At the DFT-PBE level, RuNiSi4 (P4/mmm, tetragonal) (biaxially strained by -1.5% in the (110) plane) shows a strain component in the direction normal to (110) of 2.309 %.

According to DFT-PBEsol, TaNbP2 (Pc, monoclinic) (biaxially strained by -1.5% in the (001) plane) has a mean atomic volume of 15.3 A^3/atom.

According to DFT-PBEsol, Al3InN4 (I4/mmm) (+2.4% uniaxial strain along [001]) has a cell length a of 4.236 angstrom, a c-axis lattice parameter of 8.584 angstrom, a ρ_calc of 5.429 g cm⁻³, a mean nearest-neighbour distance of 2.073 angstrom, a minimum first-shell distance around In of 2.118 angstrom and a maximum first-shell bond length around indium of 2.297 angstrom.

At the MACE-MPA-0 (machine-learned potential) level, TiSiO4 (C2) (remark: without LO-TO splitting) shows a maximum zone-center phonon frequency (no LO-TO splitting) of 1099 1/cm.

As measured, PbTe (Fm-3m) has a volume of 33.60 Å³/atom (diffraction). At the AM05 level, rock-salt PbTe (Fm-3m, cubic) shows a mean atomic volume of 33.7 A^3/atom.

At the rev-vdW-DF2 level, 2H-WS2 shows a c33 of 52.31 GPa, a c44 of 17.48 GPa and an isotropic Poisson ratio (VRH) of 0.206.

At the DFT-PBEsol level, cubic perovskite LaAlO3 ([111] axis strained uniaxially by -1.5%) (remark: without LO-TO splitting) shows a maximum zone-center phonon frequency (no LO-TO splitting) of 699 1/cm.

At the HSE06@PBE level, Ag2ZrWS6 (R3, rhombohedral) shows a computed band gap of 1.13 eV.

At the DFT-r2SCAN level, ZrNi4As2 (P42/mnm, tetragonal) shows a density of states N(E) averaged over approximately EF ± 0.4 eV of 0.690 states/eV per atom.

At the DFT-PBE level, Nb6SiC2N3 (Amm2) (+0.8% uniaxial strain along [001]) shows a computed band gap of 0.00 eV.

According to DFT-PBE, HfSiC2 (P3m1, trigonal) has a c13 of 98.72 GPa, a c33 of 334.8 GPa, a c44 of 15.11 GPa and an isotropic Poisson ratio (VRH) of 0.366.

At the DFT-r2SCAN level, V2NbTa2C5 (Imm2, orthorhombic) (constrained to the Ti2NbTa2C5 lattice) shows a density of states N(E) averaged over approximately EF ± 0.2 eV of 0.456 states/eV per atom.

According to DFT-PBE, GdInPb (P63/mmc, hexagonal) has a ΔHf of -0.29 eV atom⁻¹.

At the DFT-PBEsol level, InAl5As6 (P3m1, trigonal) (remark: without LO-TO splitting) shows a maximum zone-center phonon frequency (no LO-TO splitting) of 379 1/cm.

At the DFT-HSE06 level, YAgTi2O6 (Pmn21) shows a computed minimum direct band gap of 2.984 eV.

According to HSE06@PBE, a sheet of Bi2Sb2Te3Se3 (-1.6% biaxial strain in its plane) has an ionization energy of 5.32 eV.